Calculated properties

RhCo₂ in #164; DFT (PBE); average volume per atom: 12.2 Å^3/atom
In2GaAl4P7 in Imm2, +0.5% biaxial strain in the (001) plane; DFT (PBE); average volume per atom: 22.4 Å^3/atom
MnFe₂PdNi₈ in #99, +1.5% uniaxial strain along [001]; PET-OMat-S (machine-learned potential); average volume per atom: 11.6 Å^3/atom
ThCu₂Sn₂ in #129, +1% biaxial strain in the (001) plane; DFT (r2SCAN); average volume per atom: 20.9 Å^3/atom
B₃As₂Sb in #44, Imm2 order; DFT (PBE); average volume per atom: 15.4 Å^3/atom
h-BN in P63/mmc, -4.5% biaxial strain in the (0001) plane; GFN1-xTB (tight binding); average volume per atom: 8.5 Å^3/atom [measured: unstrained BN (P63/mmc): volume 9.04 Å³/atom (diffraction)]
In5P3As2 in Cm, -1.5% uniaxial strain along [001]; GFN1-xTB (tight binding); average volume per atom: 27.0 Å^3/atom
Ta₅NbN₆ in #8, -0.5% biaxial strain in the (010) plane; DFT (r2SCAN); average volume per atom: 11.3 Å^3/atom
ZnSnN₂ in #187; DFT-LDA; average volume per atom: 12.5 Å^3/atom
Ti₂SO in #44, -2% uniaxial strain along [100]; MACE-MPA-0 (machine-learned potential); average volume per atom: 13.4 Å^3/atom
anatase (TiO₂); DFT-LDA; average volume per atom: 11.0 Å^3/atom [measured: volume 11.37 Å³/atom (298 K, diffraction)]
Bi₂Te₃ in #166, +2.4% biaxial strain in the (0001) plane; PBE+D3; average volume per atom: 35.1 Å^3/atom [measured: unstrained Bi2Te3 (R-3m): volume 33.87 Å³/atom (diffraction)]
Ti₂MoNbRu₄ in #47; DFT (r2SCAN); average volume per atom: 14.8 Å^3/atom
Fe₂Co₃Ni₃ in #99, +1% uniaxial strain along [001]; MACE-MPA-0 (machine-learned potential); average volume per atom: 11.3 Å^3/atom
Ca3PSb in Pmm2, -0.75% biaxial strain in the (010) plane; DFT (PBE); average volume per atom: 34.6 Å^3/atom
Cu₂PtNiAl₄ in #123; DFT (PBEsol); average volume per atom: 13.0 Å^3/atom